Simulation summary

Compound, Symmetry, Case, Functional, Calculated energy gap [eV], experimental value
α-TeO2, "P4_12_12, no. 92", -, WC, 2.72, optical gap = 3.5 eV
gallium aluminum phosphide (Ga2AlP3), "Imm2, no. 44", -, HSE06@PBE, 2.37, -
copper gallium aluminum oxide (Cu2GaAlO4), "P-3m1, no. 164", +2% biaxial strain in the (0001) plane, GW (G0W0 from PBE), 2.32, "unstrained CuAl0.5Ga0.5O2 (alloy, R-3m): band gap = 2.84 eV (optical absorption)"
cubic Rb2SiF6, "Fm-3m, no. 225", -0.5% uniaxial strain along [001], HSE06 hybrid DFT, 9.14, -
ordered ZnS0.5Se0.5, "P3m1, no. 156", -, mBJ, 2.99, -
ZrTiN2, R-3m, +1.5% biaxial strain in the (0001) plane, r2SCAN meta-GGA, 0.00, -
Bi2Sb4Te9, -, "sheet, -2% biaxial strain in its plane", HSE06@PBE, 1.21, -
beta-cristobalite SiO2, "Fd-3m, no. 227", -, PBE0@PBE, 7.95, "SiO2 (quartz, P3121): band gap = 9.0 eV (approximate)"
iron nickel silicide (FeNiSi2), "P2_1, no. 4", +1% uniaxial strain along [100], DFT (PBE), 0.00, -
Cd2SSe, C2/m, +0.75% biaxial strain in the (100) plane, WC, 0.00, -
K2NaBiF6, P4/mmm, at 1.5 GPa, AM05, 3.31, -
ordered GaTe0.5Se0.5, "R3m, no. 160", at 2 GPa, GW (G0W0 from PBE), 0.71, "GaTe0.5Se0.5 (alloy, monoclinic, C2/m): band gap = 1.8 eV (nanostructure, photoluminescence)"